Relaxed structures from a DFT study of interstitial Ag in HfSiO4 (I41/amd)

They can include metastable forms and reference structures, such as a clean host or a free molecule. Learned potentials proposed many of the starting structures, and made any amorphous part.

A periodic cell (AgHf16O64Si16, charge +1), relaxed in r2SCAN with forces of up to 0.27 eV/Å left:
97
Lattice="6.5812 -6.5812 5.9708 6.5812 6.5812 5.9708 -6.5812 -6.5812 5.9708" pbc="T T T"
O -1.212 -1.635 2.657
O 1.215 -1.636 2.656
Si 0.001 -1.613 3.728
Hf 3.276 1.668 3.744
O 3.304 -2.848 4.144
O 3.305 -0.426 4.12
O 0.032 -2.829 4.802
O -0.006 -0.412 4.809
Hf 0.115 -4.835 5.177
Si 3.3 -1.624 5.223
O -4.575 -4.87 5.603
O 2.114 -4.895 5.602
O 4.513 -4.943 5.629
O 2.081 1.633 5.643
O 4.512 1.638 5.625
O -2.181 -4.576 5.653
Ag -1.744 -6.548 6.325
O 2.078 -1.626 6.294
O 4.511 -1.624 6.308
Si 3.307 -4.931 6.712
Si -3.449 -4.756 6.737
Hf -0.002 -1.637 6.719
Hf 6.588 -1.643 6.715
Si 3.304 1.637 6.715
Hf 6.58 4.947 6.717
O 6.575 -6.143 7.133
O 0.036 -3.727 7.111
O 6.582 -3.709 7.133
O 6.569 0.432 7.135
O 6.558 2.868 7.141
O 0.246 -6.164 7.172
O -3.453 -6.055 7.787
O 3.279 -6.15 7.785
O 3.302 -3.713 7.771
O 3.307 0.435 7.814
O 3.314 2.858 7.795
O -3.4 -3.63 7.864
Hf -3.333 -8.28 8.242
Hf 3.317 -8.218 8.224
Si 0.059 -4.919 8.22
Si 6.576 -4.926 8.212
Hf 3.294 -1.648 8.199
Si 6.567 1.647 8.211
O 1.229 -8.289 8.63
O -1.209 -8.199 8.572
O -1.213 -1.652 8.623
O 1.215 -1.631 8.613
O 7.807 -1.617 8.61
O 5.366 -1.654 8.656
O -1.221 -4.95 9.226
O 1.23 -4.898 9.328
O 5.357 -4.92 9.288
O 7.781 -4.932 9.308
O 5.377 1.636 9.332
O 7.803 1.671 9.279
Si -0.012 -8.223 9.69
Hf 3.296 -4.949 9.694
Si 0.005 -1.645 9.701
Si 6.611 -1.642 9.702
Hf 9.89 1.649 9.69
Hf 3.267 1.689 9.685
O 3.192 -2.897 10.043
O 3.272 -9.41 10.081
O 3.296 -6.998 10.111
O 9.904 -2.851 10.136
O 9.877 -0.417 10.128
O 3.31 -0.452 10.168
O -0.045 -9.437 10.768
O 0.004 -7.002 10.762
O 0.002 -2.86 10.783
O 6.66 -2.863 10.783
O 0.005 -0.426 10.778
O 6.668 -0.42 10.785
Hf -0.031 -11.511 11.184
Si 3.291 -8.214 11.19
Hf 0.006 -4.932 11.199
Hf 6.579 -4.947 11.181
Si 3.229 -1.756 11.168
Si 9.919 -1.638 11.198
O 2.07 -4.931 11.625
O 4.507 -4.919 11.611
O 4.476 -2.042 12.22
O 2.069 -8.216 12.257
O 4.507 -8.22 12.269
O 2.068 -1.658 12.292
O 8.718 -1.675 12.294
O 11.119 -1.619 12.282
Si 3.29 -4.929 12.689
Hf 6.736 -1.784 12.709
O 6.569 -6.175 13.095
O 6.622 -3.77 13.099
O 3.302 -6.142 13.768
O 3.255 -3.738 13.804
Hf 3.293 -8.177 14.189
Si 6.588 -4.979 14.181
O 7.801 -4.961 15.248
O 5.366 -4.941 15.247

A periodic cell (AgHf16O64Si16, charge +1), relaxed in r2SCAN with forces of up to 0.23 eV/Å left:
97
Lattice="6.5812 -6.5812 5.9708 6.5812 6.5812 5.9708 -6.5812 -6.5812 5.9708" pbc="T T T"
O -1.233 -1.631 2.667
O 1.203 -1.624 2.653
Si -0.012 -1.629 3.734
Hf 3.41 1.555 3.766
O 3.27 -2.857 4.142
O 3.316 -0.444 4.149
O -0.002 -2.844 4.813
O -0.04 -0.436 4.846
Hf -0.008 -4.887 5.233
Si 3.284 -1.658 5.225
O -2.074 -4.925 5.607
O 2.059 -4.928 5.636
O 4.483 -4.91 5.619
O 4.503 1.631 5.643
O 2.075 1.687 5.583
O -4.522 -4.913 5.687
O 2.068 -1.63 6.295
O 4.498 -1.638 6.296
Si -3.256 -4.925 6.708
Si 3.276 -4.92 6.713
Hf 0.014 -1.627 6.702
Hf 6.539 -1.578 6.693
Si 3.265 1.669 6.708
Hf 6.574 4.92 6.702
O 6.454 -6.206 7.055
O 6.477 -3.777 7.142
O -0.017 -3.695 7.142
O 6.535 0.474 7.091
O 6.58 2.879 7.124
O 0.008 -6.131 7.153
O -3.252 -6.127 7.806
O 3.282 -6.137 7.793
O -3.114 -3.688 7.771
O 3.274 -3.701 7.79
O 3.251 0.449 7.781
O 3.271 2.885 7.784
Hf -3.305 -8.214 8.201
Hf 3.284 -8.205 8.214
Si 6.438 -5.075 8.18
Si 0.017 -4.915 8.214
Hf 3.268 -1.63 8.206
Si 6.57 1.665 8.204
O -1.224 -8.221 8.631
O 1.21 -8.219 8.614
O -1.171 -1.59 8.596
O 1.229 -1.645 8.613
O 5.328 -1.608 8.599
O 7.727 -1.216 8.665
Ag 8.104 -3.278 8.837
O 7.694 -5.305 9.26
O -1.18 -4.952 9.318
O 5.302 -4.951 9.312
O 1.221 -4.901 9.297
O 5.349 1.67 9.269
O 7.786 1.659 9.283
Si 0 -8.221 9.701
Hf 3.257 -4.914 9.708
Si 0.028 -1.629 9.697
Si 6.476 -1.488 9.73
Hf 3.284 1.667 9.699
Hf 9.86 1.68 9.707
O 3.276 -9.426 10.129
O 3.243 -6.988 10.129
O 3.28 -2.84 10.119
O 9.998 -2.846 10.123
O 3.287 -0.405 10.113
O 9.926 -0.406 10.107
O 0.004 -9.42 10.802
O 0.005 -7.001 10.783
O -0.012 -2.85 10.768
O 6.541 -2.785 10.753
O 0.015 -0.413 10.757
O 6.453 -0.349 10.851
Hf -0.018 -11.512 11.178
Si 3.266 -8.208 11.202
Hf 6.543 -4.96 11.212
Hf 0.013 -4.916 11.204
Si 3.281 -1.621 11.195
Si 9.899 -1.617 11.197
O 2.067 -4.907 11.619
O 4.499 -4.892 11.614
O 8.644 -1.616 12.231
O 2.074 -8.23 12.326
O 4.506 -8.158 12.264
O 2.063 -1.613 12.272
O 4.489 -1.634 12.286
O 11.087 -1.632 12.295
Si 3.287 -4.874 12.685
Hf 6.568 -1.615 12.702
O 6.593 -6.123 13.096
O 6.588 -3.7 13.079
O 3.322 -6.088 13.762
O 3.27 -3.676 13.768
Hf 3.425 -8.078 14.145
Si 6.583 -4.902 14.177
O 5.361 -4.901 15.25
O 7.791 -4.905 15.266

A periodic cell (AgHf16O64Si16, atomic moments summing to 0.8 μB), relaxed in r2SCAN with forces of up to 0.23 eV/Å left:
97
Lattice="6.5812 -6.5812 5.9708 6.5812 6.5812 5.9708 -6.5812 -6.5812 5.9708" pbc="T T T"
O -1.229 -1.638 2.617
O 1.194 -1.62 2.656
Si -0.035 -1.631 3.726
Hf 3.243 1.604 3.722
O 3.283 -2.834 4.141
O 3.226 -0.44 4.095
O -0.032 -2.842 4.808
O -0.038 -0.41 4.797
Hf -0.013 -4.918 5.221
Si 3.272 -1.619 5.217
Ag 4.826 3.377 5.253
O -4.521 -4.894 5.648
O -2.088 -4.897 5.633
O 2.054 -4.901 5.649
O 4.488 -4.9 5.647
O 2.062 1.652 5.628
O 4.478 1.188 5.74
O 2.048 -1.62 6.273
O 4.479 -1.632 6.303
Si -3.298 -4.896 6.719
Si 3.27 -4.898 6.725
Hf -0.016 -1.626 6.713
Hf 6.556 -1.629 6.719
Si 3.254 1.565 6.735
Hf 6.638 4.996 6.729
O -0.032 -6.139 7.105
O 6.58 -6.119 7.132
O 6.563 -3.693 7.136
O 6.655 0.439 7.14
O 6.654 2.886 7.141
O -0.003 -3.703 7.151
O 3.311 2.863 7.739
O -3.302 -6.126 7.785
O 3.244 -6.089 7.836
O -3.291 -3.701 7.826
O 3.266 -3.679 7.797
O 3.166 0.428 7.88
Hf -3.305 -8.201 8.21
Hf 3.252 -8.174 8.213
Si -0.015 -4.944 8.204
Si 6.559 -4.905 8.209
Hf 3.272 -1.627 8.208
Si 6.596 1.666 8.207
O 1.214 -1.53 8.543
O -1.239 -8.217 8.63
O 1.193 -8.233 8.64
O 5.328 -1.614 8.62
O 7.737 -1.596 8.577
O -1.224 -1.659 8.68
O -1.23 -5.006 9.275
O 1.213 -4.999 9.271
O 5.344 -4.912 9.28
O 7.77 -4.923 9.286
O 5.354 1.651 9.261
O 7.789 1.684 9.309
Si -0.022 -8.25 9.705
Hf 3.279 -4.907 9.695
Si 0.071 -1.604 9.682
Si 6.548 -1.618 9.69
Hf 3.276 1.666 9.701
Hf 9.86 1.719 9.686
O 3.286 -9.423 10.101
O 3.295 -6.999 10.115
O 3.275 -2.831 10.116
O 9.531 -2.684 10.089
O 3.27 -0.399 10.144
O 9.766 -0.299 10.063
O 0.417 -2.829 10.687
O -0.038 -9.459 10.782
O 0.004 -7.053 10.795
O 6.551 -2.834 10.77
O -0.003 -0.411 10.788
O 6.55 -0.402 10.767
Hf -0.02 -11.499 11.193
Si 3.286 -8.217 11.193
Hf 0.087 -5.024 11.188
Hf 6.569 -4.911 11.19
Si 3.273 -1.622 11.199
Si 9.665 -1.429 11.191
O 2.12 -4.932 11.588
O 4.525 -4.891 11.602
O 2.067 -8.228 12.27
O 4.493 -8.214 12.283
O 2.091 -1.575 12.319
O 4.487 -1.635 12.274
O 8.536 -1.536 12.32
O 10.922 -1.3 12.295
Si 3.316 -4.906 12.679
Hf 6.517 -1.628 12.698
O 6.556 -6.128 13.09
O 6.574 -3.7 13.103
O 3.301 -6.121 13.744
O 3.283 -3.688 13.755
Hf 3.242 -8.183 14.172
Si 6.568 -4.919 14.178
O 5.349 -4.923 15.254
O 7.776 -4.905 15.268

A periodic cell (AgHf16O64Si16, charge -3), relaxed in r2SCAN with forces of up to 0.13 eV/Å left:
97
Lattice="6.5812 -6.5812 5.9708 6.5812 6.5812 5.9708 -6.5812 -6.5812 5.9708" pbc="T T T"
O 1.137 -2.006 2.27
O -1.13 -1.575 2.662
Si 0.3 -1.588 3.703
Hf 3.302 1.538 3.73
O 1.906 -1.053 4.077
O 3.394 -2.947 4.224
O 4.004 -0.421 4.258
O 0.105 -2.846 4.773
O -0.232 -0.431 4.83
Hf -0.011 -4.895 5.164
Si 3.198 -1.559 5.187
O 4.53 -5.061 5.592
O 2.079 -5.02 5.551
O -4.546 -4.74 5.561
O -2.017 -4.749 5.589
O 2.067 1.563 5.611
O 4.5 1.706 5.624
O 4.462 -1.712 6.342
O 2.087 -1.643 6.424
Si -3.308 -5.2 6.617
Si 3.29 -5.01 6.627
Hf 0.003 -1.652 6.675
Hf 6.509 -1.681 6.687
Si 3.282 1.638 6.686
Hf 6.437 4.925 6.704
O 6.457 2.778 7.003
O 6.678 -6.164 7.093
O 0.008 -6.145 7.098
O 0.056 -3.713 7.103
O 6.55 -3.744 7.097
O 6.565 0.379 7.101
O 3.279 -6.205 7.732
O -3.291 -3.887 7.744
O 3.278 -3.791 7.659
O 3.265 2.874 7.749
O 3.315 0.446 7.76
O -3.416 -6.218 8.025
Si 6.578 1.63 8.14
Hf 3.341 -8.221 8.217
Si 6.603 -4.95 8.175
Si 0.016 -4.931 8.171
Hf 3.312 -1.717 8.235
Hf -3.336 -8.258 8.459
O -1.154 -8.34 8.565
O 1.258 -8.24 8.616
O -1.246 -1.67 8.566
O 5.407 -1.661 8.577
O 7.808 -1.703 8.596
O 1.197 -1.634 8.655
O 5.366 -4.992 9.214
O -1.198 -4.922 9.246
O 7.816 1.648 9.188
O 5.385 1.686 9.234
O 1.216 -4.952 9.266
O 7.767 -4.919 9.301
Hf 3.317 -4.908 9.589
Hf 3.311 1.692 9.624
Si 0.018 -8.253 9.671
Si 6.589 -1.658 9.68
Si -0.054 -1.647 9.666
Hf 9.887 1.599 9.66
O 3.391 -2.984 9.872
O 3.324 -9.414 10.038
O 3.458 -0.358 9.972
O 3.278 -7.01 10.12
O 9.857 -2.918 10.072
O 9.867 -0.483 10.062
O -0.141 -2.9 10.703
O -0.081 -0.433 10.744
O 6.603 -0.406 10.711
O -0.033 -9.461 10.754
O 0.076 -7.042 10.755
O 6.569 -2.874 10.754
Hf 0.026 -11.517 11.149
Hf -0.061 -5.001 11.144
Si 9.82 -1.691 11.138
Si 3.289 -8.246 11.167
Hf 6.552 -4.979 11.16
O 2.041 -4.931 11.639
O 4.498 -4.943 11.576
Ag 2.108 -2.555 11.586
Si 3.372 -0.669 11.592
O 2.06 -8.295 12.235
O 8.622 -1.671 12.219
O 4.484 -8.318 12.258
O 11.012 -1.685 12.254
O 4.617 -1.499 12.28
Si 3.312 -4.988 12.676
Hf 6.573 -1.663 12.674
O 6.568 -6.177 13.087
O 6.605 -3.755 13.052
O 3.304 -6.229 13.715
O 3.355 -3.777 13.773
Hf 3.272 -8.388 14.106
Si 6.586 -4.953 14.141
O 5.379 -4.958 15.22
O 7.806 -4.947 15.207

A periodic cell (AgHf16O64Si16, charge -3), relaxed in r2SCAN with forces of up to 0.22 eV/Å left:
97
Lattice="6.5812 -6.5812 5.9708 6.5812 6.5812 5.9708 -6.5812 -6.5812 5.9708" pbc="T T T"
O -1.214 -1.696 2.735
O 1.225 -1.669 2.66
Hf 3.277 1.659 3.714
Si 0.03 -1.676 3.755
O 3.257 -2.902 4.13
O 3.262 -0.443 4.132
O 0.039 -2.903 4.824
O 0.035 -0.444 4.821
O 5.286 4.12 4.935
Hf -0.003 -4.977 5.211
Si 3.264 -1.674 5.198
O 2.079 -4.953 5.649
O -4.502 -4.92 5.647
O -2.063 -4.916 5.63
O 2.054 1.621 5.648
O 4.462 1.584 5.631
O 4.504 -4.902 5.667
O 4.509 -1.691 6.218
O 2.07 -1.666 6.295
Si -3.277 -4.934 6.71
Si 3.287 -4.896 6.746
Hf 6.56 -1.596 6.719
Si 3.261 1.653 6.719
Hf 6.588 4.99 6.661
Hf -0.02 -1.628 6.753
O 0.008 -6.173 7.099
O 6.651 -6.121 7.121
O 6.64 0.513 7.058
O 6.562 2.902 7.081
O 0.034 -3.747 7.152
O 6.53 -3.698 7.154
O -3.215 -6.105 7.828
O -3.301 -3.707 7.769
O 3.311 -3.676 7.841
O 3.226 0.462 7.803
O 3.342 2.883 7.771
O 3.237 -6.067 7.865
Hf -3.27 -8.21 8.167
Hf 3.317 -8.174 8.211
Si 0.019 -4.979 8.204
Si 6.616 -4.93 8.204
Si 6.588 1.683 8.178
Hf 3.286 -1.591 8.262
O 5.378 -1.194 8.354
O -1.296 -1.645 8.524
O 1.078 -1.417 8.525
O 1.231 -8.211 8.605
O 7.631 -1.72 8.636
O -1.209 -8.244 8.657
O 1.23 -5.128 9.271
O 5.415 -5.002 9.292
O 7.824 -4.96 9.274
O -1.203 -4.935 9.288
O 7.795 1.63 9.275
O 5.37 1.677 9.256
Si 0.017 -8.244 9.691
Hf 3.372 -4.973 9.709
Si 6.254 -1.735 9.692
Hf 3.288 1.643 9.698
Hf 9.878 1.604 9.712
Si -0.194 -1.709 9.761
O 4.585 -2.469 9.986
O 3.242 -9.46 10.131
O 3.298 -7.026 10.12
O 9.676 -2.893 10.072
O 9.973 -0.472 10.125
O 3.324 -0.368 10.133
Ag 1.644 -3.016 10.445
O 0.051 -9.461 10.765
O -0.004 -7.028 10.776
O 6.78 -2.894 10.822
O 6.484 -0.473 10.772
O -0.03 -0.366 10.76
Si 3.486 -1.714 11.132
Hf 0.006 -11.52 11.201
Si 3.277 -8.243 11.203
Hf -0.07 -4.977 11.186
Hf 6.597 -4.923 11.205
Si 10.202 -1.734 11.202
O 2.069 -5.127 11.622
O 4.499 -4.932 11.61
O 4.504 -8.241 12.236
O 2.062 -8.213 12.289
O 8.827 -1.718 12.26
O 4.591 -1.65 12.367
O 2.215 -1.421 12.369
O 11.077 -1.195 12.545
Hf 6.71 -1.674 12.626
Si 3.278 -4.979 12.692
O 6.511 -6.103 13.064
O 6.601 -3.708 13.125
O 3.262 -3.748 13.746
O 3.285 -6.175 13.796
Hf 3.162 -8.255 14.238
Si 6.572 -4.934 14.185
O 7.797 -4.922 15.249
O 5.358 -4.917 15.266

A periodic cell (AgHf16O64Si16, charge -4, atomic moments summing to 0.8 μB), relaxed in r2SCAN with forces of up to 0.14 eV/Å left:
97
Lattice="6.5812 -6.5812 5.9708 6.5812 6.5812 5.9708 -6.5812 -6.5812 5.9708" pbc="T T T"
O -1.224 -1.442 2.626
O 1.192 -1.747 2.685
O -0.779 -3.627 3.449
Hf 3.272 1.654 3.728
Si -0.07 -1.978 3.763
O 3.356 -2.846 4.185
O 3.285 -0.426 4.171
O -0.045 -0.589 4.805
Hf 0.071 -4.954 5.117
O 0.453 -2.85 5.113
Si 3.356 -1.633 5.269
O -4.405 -4.986 5.59
O 2.128 -4.988 5.637
O -2.001 -4.929 5.595
O 2.064 1.688 5.583
O 4.551 -4.882 5.681
O 4.485 1.596 5.682
O 2.174 -1.601 6.374
O 4.575 -1.643 6.361
Si 3.314 -4.956 6.728
Si -3.218 -4.943 6.688
Hf 0.07 -1.667 6.737
Si 3.235 1.635 6.717
Hf 6.645 -1.626 6.833
Hf 6.572 5.062 6.796
O 7.043 -3.724 6.858
O 6.833 0.568 7.045
O 0.002 -6.139 7.149
O 6.585 2.93 7.051
O 6.534 -5.984 7.16
O -0.045 -3.673 7.287
O 3.282 -6.175 7.789
O -3.287 -6.147 7.793
O 3.261 -3.763 7.821
O -3.223 -3.727 7.773
O 2.96 0.44 7.75
O 3.31 2.863 7.796
Hf -3.305 -8.226 8.236
Hf 3.325 -8.211 8.214
Si -0.012 -4.95 8.249
Si 6.509 -4.593 8.204
Hf 3.251 -1.678 8.24
Si 6.533 1.82 8.3
O 5.806 -2.943 8.516
O -1.237 -8.169 8.623
O 1.223 -8.184 8.627
O 1.194 -1.607 8.644
O 7.925 -1.711 8.675
O -1.229 -1.571 8.668
Ag 5.233 0.005 8.994
O 7.929 1.732 9.248
O 5.354 -5.128 9.338
O -1.237 -4.984 9.326
O 1.221 -4.967 9.316
O 7.772 -4.829 9.275
Si -0.01 -8.194 9.694
Hf 3.319 -4.936 9.72
Si 6.555 -1.811 9.651
Si -0.008 -1.618 9.733
Hf 9.901 1.645 9.728
Hf 3.243 1.703 9.676
O 3.26 -9.386 10.115
O 3.284 -6.976 10.145
O 3.306 -2.852 10.138
O 9.936 -2.872 10.126
O 9.901 -0.428 10.146
O 3.052 -0.42 10.175
O -0.039 -9.455 10.685
O 0.005 -7.005 10.794
O 0.001 -2.856 10.754
O 0.019 -0.417 10.833
O 6.592 -2.932 10.887
O 6.878 -0.581 10.914
Hf 6.569 -5.053 11.139
Hf 0.07 -11.487 11.206
Si 3.312 -8.192 11.208
Hf 0.027 -4.919 11.249
Si 9.9 -1.657 11.204
Si 3.254 -1.629 11.218
O 2.139 -4.856 11.592
O 4.535 -4.941 11.637
O 4.545 -8.265 12.258
O 2.121 -8.163 12.294
O 2.07 -1.661 12.338
O 8.734 -1.73 12.327
O 4.496 -1.6 12.262
O 11.125 -1.625 12.265
Si 3.315 -4.916 12.704
Hf 6.62 -1.652 12.667
O 6.589 -6.152 13.076
O 6.585 -3.713 13.158
O 3.323 -6.144 13.764
O 3.356 -3.698 13.776
Hf 3.323 -8.219 14.179
Si 6.571 -4.952 14.177
O 5.354 -4.993 15.246
O 7.769 -4.943 15.274

A periodic cell (AgHf16O64Si16, charge +1), relaxed in r2SCAN with forces of up to 0.20 eV/Å left:
97
Lattice="6.5812 -6.5812 5.9708 6.5812 6.5812 5.9708 -6.5812 -6.5812 5.9708" pbc="T T T"
O -1.216 -1.691 2.642
O 1.224 -1.78 2.666
Si -0.008 -1.67 3.736
Hf 3.334 1.687 3.75
O 3.272 -0.426 4.092
O 3.329 -2.854 4.153
O 0.001 -2.858 4.834
O -0.005 -0.413 4.767
Hf 0.035 -4.924 5.209
Si 3.288 -1.616 5.217
O 2.076 -4.932 5.633
O 4.48 -4.886 5.598
O -2.004 -4.81 5.564
O 2.077 1.643 5.615
O 4.497 1.641 5.634
O -4.436 -4.845 5.657
O 2.071 -1.624 6.292
O 4.507 -1.6 6.29
Si 3.29 -4.92 6.713
Si -3.137 -4.801 6.688
Hf -0.001 -1.634 6.717
Hf 6.586 -1.616 6.713
Si 3.276 1.648 6.716
Hf 6.458 4.808 6.684
O -0.003 -6.137 7.133
O 0.006 -3.699 7.146
O 6.553 -3.672 7.109
O 6.597 0.422 7.121
O 6.547 2.823 7.103
O 6.174 -6.064 7.166
Ag -4.936 -6.455 7.407
O -2.896 -6.055 7.765
O 3.297 -6.137 7.792
O -3.253 -3.66 7.819
O 3.286 -3.701 7.781
O 3.28 0.439 7.803
O 3.273 2.87 7.788
Hf -3.177 -8.349 8.246
Hf 3.281 -8.212 8.221
Si 0.003 -4.921 8.212
Si 6.436 -4.816 8.24
Hf 3.291 -1.635 8.207
Si 6.584 1.625 8.205
O -1.177 -8.25 8.627
O 1.235 -8.203 8.621
O -1.216 -1.596 8.638
O 1.219 -1.625 8.635
O 5.361 -1.635 8.623
O 7.796 -1.63 8.627
O -1.189 -4.891 9.326
O 1.217 -4.932 9.292
O 7.737 -4.874 9.263
O 5.367 1.637 9.263
O 7.805 1.661 9.276
O 5.301 -4.808 9.363
Si 0.036 -8.219 9.704
Hf 3.26 -4.924 9.717
Si 0.003 -1.616 9.711
Si 6.577 -1.631 9.704
Hf 9.87 1.64 9.709
Hf 3.303 1.666 9.688
O 3.286 -9.418 10.101
O 3.301 -6.991 10.116
O 3.296 -2.857 10.088
O 9.849 -2.85 10.121
O 9.866 -0.418 10.126
O 3.291 -0.411 10.164
O 0.016 -9.432 10.776
O 0.006 -7.001 10.772
O -0.044 -2.857 10.773
O 6.591 -2.839 10.795
O 0.022 -0.426 10.837
O 6.571 -0.412 10.78
Hf -0.047 -11.473 11.17
Si 3.296 -8.21 11.193
Hf 0.004 -4.946 11.184
Hf 6.569 -4.919 11.207
Si 3.3 -1.674 11.189
Si 9.832 -1.638 11.192
O 2.068 -4.918 11.621
O 4.505 -4.941 11.634
O 2.076 -8.211 12.268
O 4.512 -8.214 12.274
O 2.066 -1.803 12.256
O 4.505 -1.683 12.285
O 11.045 -1.673 12.27
O 8.636 -1.618 12.278
Si 3.289 -4.952 12.692
Hf 6.589 -1.631 12.679
O 6.594 -6.142 13.093
O 6.598 -3.711 13.109
O 3.275 -6.156 13.775
O 3.326 -3.754 13.795
Hf 3.288 -8.192 14.182
Si 6.596 -4.933 14.181
O 5.374 -4.941 15.262
O 7.796 -4.939 15.281

A periodic cell (AgHf16O64Si16, charge -3), relaxed in r2SCAN with forces of up to 0.22 eV/Å left:
97
Lattice="6.5812 -6.5812 5.9708 6.5812 6.5812 5.9708 -6.5812 -6.5812 5.9708" pbc="T T T"
Ag 1.645 0.272 1.492
O 1.228 -1.839 2.669
O -1.205 -1.648 2.652
Si 0.016 -1.691 3.736
Hf 3.286 1.697 3.674
O 3.237 -2.781 4.075
O 3.312 -0.389 4.096
O 0.006 -2.886 4.84
O 0.03 -0.459 4.789
Si 3.286 -1.609 5.194
Hf 0.13 -4.965 5.286
O 4.495 -4.492 5.365
O -1.993 -4.936 5.539
O -4.367 -4.713 5.542
O 2.241 -5.012 5.649
O 2.07 1.623 5.641
O 4.509 1.592 5.723
O 2.078 -1.663 6.29
O 4.503 -1.613 6.272
Si 3.621 -5.027 6.707
Hf -0.003 -1.687 6.728
Hf 6.586 -1.651 6.711
Si 3.262 1.613 6.74
Hf 6.505 4.891 6.723
Si -3.098 -5.002 6.775
O 5.286 -5.754 7.008
O 0.198 -6.187 7.089
O -0.099 -3.764 7.141
O 6.554 -3.659 7.149
O 6.633 0.408 7.144
O 6.58 2.841 7.132
O 3.093 -6.187 7.835
O 3.39 -3.765 7.785
O -3.262 -3.659 7.776
O 3.25 0.387 7.81
O 3.258 2.845 7.805
O -1.995 -5.754 7.916
Si 6.388 -5.002 8.15
Hf -3.214 -8.273 8.203
Hf 3.277 -8.216 8.223
Si -0.33 -5.027 8.217
Hf 3.294 -1.689 8.196
Si 6.597 1.624 8.217
O -1.168 -8.289 8.617
O 1.241 -8.253 8.636
O 1.213 -1.663 8.635
O 5.355 -1.629 8.616
O 7.795 -1.632 8.633
O -1.212 -1.614 8.653
O 5.368 1.626 9.247
O 1.05 -5.012 9.274
O 7.809 1.656 9.306
O 5.284 -4.936 9.386
O 7.657 -4.712 9.384
Hf 3.161 -4.966 9.64
O -1.204 -4.492 9.559
Si 0.033 -8.223 9.705
Si 0.006 -1.608 9.732
Si 6.569 -1.645 9.696
Hf 3.312 1.66 9.74
Hf 9.896 1.693 9.703
O 3.361 -9.397 10.08
O 3.279 -7 10.14
O 3.285 -2.886 10.084
O 9.807 -2.832 10.106
O 3.262 -0.459 10.136
O 9.921 -0.411 10.139
O 0.065 -9.414 10.788
O -0.049 -6.992 10.757
O 6.511 -2.815 10.816
O -0.021 -0.389 10.83
O 6.593 -0.419 10.756
O 0.054 -2.781 10.85
Hf 0.004 -11.465 11.249
Si 3.303 -8.226 11.199
Hf -0.022 -4.889 11.192
Hf 6.559 -4.922 11.156
Si 3.275 -1.691 11.188
Si 9.84 -1.641 11.191
O 4.504 -4.955 11.649
O 2.063 -4.925 11.59
O 2.077 -8.214 12.262
O 4.518 -8.211 12.279
O 2.064 -1.839 12.256
O 8.631 -1.672 12.26
O 11.04 -1.709 12.279
O 4.496 -1.649 12.273
Si 3.275 -4.957 12.679
Hf 6.595 -1.635 12.675
O 6.623 -6.194 13.086
O 6.615 -3.736 13.09
O 3.238 -6.174 13.752
O 3.291 -3.741 13.763
Hf 3.287 -8.232 14.183
Si 6.61 -4.968 14.155
O 5.363 -4.988 15.172
O 7.803 -4.959 15.255

A periodic cell (AgHf16O64Si16, atomic moments summing to 0.9 μB), relaxed in r2SCAN with forces of up to 0.19 eV/Å left:
97
Lattice="6.5812 -6.5812 5.9708 6.5812 6.5812 5.9708 -6.5812 -6.5812 5.9708" pbc="T T T"
Ag 1.626 0.029 1.552
O 1.219 -2.012 2.741
O -1.213 -1.671 2.656
Hf 3.338 1.676 3.748
Si -0.006 -1.721 3.751
O 3.258 -0.427 4.115
O 3.348 -2.869 4.171
O 0.028 -0.438 4.763
O -0.071 -2.878 4.884
Hf 0.017 -4.94 5.228
Si 3.286 -1.627 5.222
O 2.06 -4.939 5.644
O 4.463 -4.882 5.585
O -2.033 -4.833 5.571
O 2.072 1.639 5.628
O 4.493 1.622 5.641
O -4.461 -4.87 5.669
O 2.067 -1.648 6.297
O 4.505 -1.598 6.299
Si 3.285 -4.93 6.71
Si -3.169 -4.818 6.705
Hf -0.006 -1.647 6.728
Hf 6.586 -1.611 6.712
Si 3.275 1.637 6.724
Hf 6.502 4.808 6.704
O -0.003 -6.143 7.144
O 6.148 -5.989 7.122
O 6.569 -3.634 7.125
O 6.601 0.41 7.135
O 6.534 2.794 7.101
O -0.008 -3.711 7.163
O 3.288 -6.143 7.793
O -2.867 -6.007 7.808
O 3.293 -3.712 7.777
O -3.287 -3.646 7.811
O 3.273 0.427 7.811
O 3.278 2.86 7.795
Hf -3.21 -8.359 8.232
Hf 3.293 -8.22 8.217
Si 0 -4.931 8.227
Si 6.445 -4.801 8.232
Hf 3.293 -1.649 8.209
Si 6.581 1.616 8.216
O -1.172 -8.234 8.623
O 1.243 -8.213 8.63
O -1.217 -1.6 8.64
O 1.221 -1.644 8.638
O 5.363 -1.626 8.627
O 7.798 -1.627 8.643
O 1.224 -4.941 9.293
O 7.739 -4.841 9.274
O 5.359 1.624 9.274
O 7.792 1.633 9.299
O -1.179 -4.883 9.35
O 5.314 -4.829 9.368
Si 0.032 -8.221 9.704
Hf 3.267 -4.941 9.712
Si 0.003 -1.626 9.716
Si 6.575 -1.636 9.712
Hf 3.293 1.646 9.703
Hf 9.865 1.643 9.707
O 3.288 -9.432 10.109
O 3.308 -7.005 10.115
O 3.349 -2.877 10.057
O 9.865 -2.854 10.131
O 9.863 -0.421 10.133
O 3.267 -0.438 10.17
O 0.008 -9.435 10.775
O 0.006 -7.002 10.774
O -0.051 -2.869 10.764
O 6.579 -2.847 10.801
O 0.03 -0.428 10.825
O 6.562 -0.424 10.795
Hf -0.051 -11.487 11.189
Si 3.294 -8.219 11.196
Hf 0.005 -4.939 11.2
Hf 6.571 -4.933 11.206
Si 3.295 -1.716 11.187
Si 9.84 -1.639 11.203
O 4.508 -4.959 11.635
O 2.075 -4.947 11.611
O 2.073 -1.978 12.207
O 2.07 -8.211 12.265
O 4.506 -8.21 12.282
O 4.505 -1.675 12.28
O 11.043 -1.653 12.285
O 8.629 -1.634 12.278
Si 3.287 -4.97 12.692
Hf 6.577 -1.64 12.694
O 6.595 -6.154 13.096
O 6.591 -3.721 13.113
O 3.266 -6.176 13.774
O 3.331 -3.789 13.804
Hf 3.284 -8.197 14.192
Si 6.592 -4.944 14.184
O 5.375 -4.961 15.265
O 7.797 -4.943 15.278
